* BaZrO₃ [I4/mcm], -1.5% uniaxial strain along [001]: vdW-DF-cx calculated minimum direct band gap 3.211 eV [expt.: unstrained BaZrO3 (cubic perovskite, Pm-3m): smallest direct gap = 4.89 eV (UV-visible transmittance)]
* Hf3ZrO8 [P-4m2]: DFT-r2SCAN volume per atom 11.0 Å3/atom
* MoB₂ [P6₃/mmc]: r2SCAN+rVV10 (remark: without LO-TO splitting) top zone-centre optical mode 919 cm⁻¹
* K₂NaCl₃ [P3̄m1], -2.4% biaxial strain in the (0001) plane: DFT-PBEsol mean clamped-ion dielectric constant 2.431, direction-averaged n(0) 1.559, double refraction (n_e − n_o) 0.010
* Na4RuIrO6 [C2]: vdW-DF-cx E_form -1.46 eV/atom
* SnMoS₂Se₂ [Cm]: rev-vdW-DF2 volume per atom 21.7 Å3/atom
* rocksalt LiCl [Fm3̄m]: CHGNet 0.3.0 (machine-learned potential) (remark: without LO-TO splitting) top zone-centre optical mode 162 cm⁻¹ [expt.: LiCl (Fm-3m): highest zone-centre phonon = 201 cm⁻¹ (film, far-infrared transmission)]
* GeSi₃ [P2/m], -0.8% biaxial strain in the (100) plane: SevenNet-0 (machine-learned potential) (remark: without LO-TO splitting) top zone-centre optical mode 401 cm⁻¹ [expt.: Si0.75Ge0.25 (diamond-type random alloy, Fd-3m): highest zone-centre phonon = 502 cm⁻¹ (film, 300 K, Raman scattering)]
* TaHf₂C₂Si [P3m1]: PET-OMat-S (machine-learned potential) (remark: without LO-TO splitting) top zone-centre optical mode 646 cm⁻¹
* MnCrTi₂O₆ [R3]: DFT-PBEsol net magnetization 0.70 μB per atom
* Sn₅S₂Se₃ [R3̄m], -3% uniaxial strain along [100]: DFT-PBE strain energy per atom 4.402 meV per atom, uniaxial stress (tension positive) -1.730 GPa
* KYS₂ [R3̄m], +1.5% uniaxial strain along [1-100]: DFT-PBE unit-cell parameter c 22.02 Å, volumetric mass density 3.023 g cm⁻³, mean NN distance 2.881 Å, shortest bond length from K to its first coordination sphere 3.214 Å, longest K–neighbour distance in the first coordination sphere 3.225 Å, average transverse strain -0.348 % [expt.: unstrained KYS2 (R-3m): c = 21.884 Å (X-ray diffraction)]